DFT results

Ca3NSb (Pm-3m), -1% biaxial strain in the (111) plane by PET-OMAD-S (machine-learned potential) → volume per atom 22 Å³ per atom; vs measured: unstrained Ca3NSb (Pm-3m): volume 22.87 Å³/atom (diffraction)
rock-salt CaSe, at p = 1.5 GPa by optB88-vdW → volume per atom 25 Å³ per atom
TiAl3-type TaGa$_{3}$, -1.2% biaxial strain parallel to (001) by PBE → volume per atom 16 Å³ per atom; vs measured: unstrained TaGa3 (I4/mmm): volume 16.05 Å³/atom (diffraction)
MgO by PET-MAD-S 1.6+D3(BJ) (machine-learned potential) → volume per atom 9 Å³ per atom; vs measured: volume 9.34 Å³/atom (296 K, diffraction)